According to HSE06, NiTiGe in P-62m has an energy of formation of -0.69 eV per atom.
At the r²SCAN level, AlIn2AgF6 in Fm-3m shows a mean electron mass of 0.53 electron masses.
According to HSE06, Ga3ZnLa in I-4m2 has a volume of 20.0 Å³ per atom.
At the LDA level, Ca2NaKCl2Br4 in Amm2 shows a volume of 27.0 Å³ per atom.
According to r²SCAN, Pd3Nb2 in Immm has a longest distance from Nb to its first shell of neighbours of 3.008 Å.
According to PBEsol, Zn7S3Te4 in Imm2 has a volume of 23.9 Å³ per atom.
At the HSE06 level, ordered PbSe0.8Te0.2 in C2/m (+0.75% uniaxial strain along [001]) shows a volume of 30.4 Å³ per atom.
According to GFN1-xTB (tight binding), AlGaPAs in R3m (-1% uniaxial strain along [0001]) has a volume of 22.1 Å³ per atom.
In the lab, AlPO4 (I-4) shows a volume of 12.94 Å³/atom (diffraction). At the r²SCAN+rVV10 level, AlPO4 in I-4 shows a volume of 14.8 Å³ per atom.
According to PBEsol+DMFT, Sn2Rh in I4/mcm (+1% biaxial strain in the (001) plane) has a largest lasting moment of a d shell in the paramagnet of 0.029 μB, a largest instantaneous moment of a d shell of 1.161 μB and a mass enhancement of the quasiparticles of 1.062.
According to GFN1-xTB (tight binding), Ag2TeI4 in I4/m (-1.6% biaxial strain in the (100) plane) (remark: without LO-TO splitting) has a top optical phonon of 170 cm⁻¹.
At the rVV10 level, In3GaSe3S in R3m (+1.5% shear strain between [1-100] and [0001]) shows an energy relative to the unstrained cell of 0.178 meV/atom and a shear stress of 0.132 GPa.
At the LDA level, AlInPSb in Pmm2 shows a volume of 26.2 Å³ per atom.
According to vdW-DF2, Zn3PbO4 in P-4m2 (remark: doubtful: the cell is unstable against strain in DFT) has an elastic constant C11 of 154.3 GPa, an elastic constant C12 of 51.07 GPa, an elastic constant C13 of 85.10 GPa, an elastic constant C33 of 117.2 GPa and an elastic constant C44 of -124.5 GPa.
According to PET-OMat-S (machine-learned potential), NiCuPt10 in Imm2 has a bulk modulus of 224 GPa.
At the HSE06 level, Mn2ScSi2 in I4/mmm (on the lattice of DyMn2Si2) shows a net moment of 1.57 μB per atom.